Compound & Space group & System & Theory & Remark & Calculated minimum vertical band gap [eV] & observed \\
\hline
LiCH$_{3}$O$_{3}$ & Pna2$_{1}$ & - & PBE+D3 & - & 5.333 & - \\
BVO$_{4}$ & I$\bar{4}$ & P = 6 GPa & DFT-HSE06 & - & 4.597 & - \\
barium tin zirconium oxide (BaSnZr$_{2}$O$_{6}$) & Pmm2 & +0.5% equibiaxial strain in (001) & DFT-PBEsol & - & 2.906 & - \\
Ge$_{2}$As$_{2}$STe$_{4}$ & Cm & - & DFT-PBEsol & doubtful: the gap is so narrow that the bands may be crossed or inverted & 0.177 & - \\
niobium oxide diiodide & C2 & -3% uniaxial deformation along [001] & r2SCAN+rVV10 & - & 1.182 & - \\
gallium aluminum nitride (GaAlN$_{2}$) & P3m1 & - & LAK & - & 3.684 & - \\
indium(I) chloride & Cmcm & -1.2% uniaxial deformation along [010] & HSE06@PBE & - & 1.523 & - \\
Sn2SSe3 & P-3m1 & P-3m1 order with 12% unlike pairs & HSE06@PBE & - & 1.639 & - \\
Ta3VO10 & Pm & at 5 GPa & DFT-HSE06 & - & 3.169 & - \\
cubic perovskite lead metastannate & - & - & HSE06@PBE & - & 4.152 & PbSnO3 (Fd-3m): band gap 2.8 eV (powder, UV-vis diffuse reflectance) \\
potassium hexabromoselenate & Fm$\bar{3}$m & +1% equibiaxial strain in (001) & PBE0@PBE & - & 3.683 & - \\
Mg$_{4}$SeTe$_{3}$ & I$\bar{4}$2m & - & HSE06@PBE & - & 3.030 & - \\
potassium tantalum niobium oxide (K$_{2}$TaNbO$_{6}$) & P4/mmm & P = 2 GPa & HSE06@PBE & - & 3.877 & - \\
Ge$_{4}$InBi$_{3}$Te$_{10}$ & Pm & - & r2SCAN0 & doubtful & 1.766 & - \\
TiSn3S8 & - & sheet & DFT-PBEsol & - & 0.938 & - \\
ferroelectric LiTaO3 & R3c & +2.25% biaxial strain in the (0001) plane, other dimensions held & r2SCAN0 & - & 6.231 & unstrained LiTaO3 (R3c): smallest direct gap 4.9 eV (298 K) \\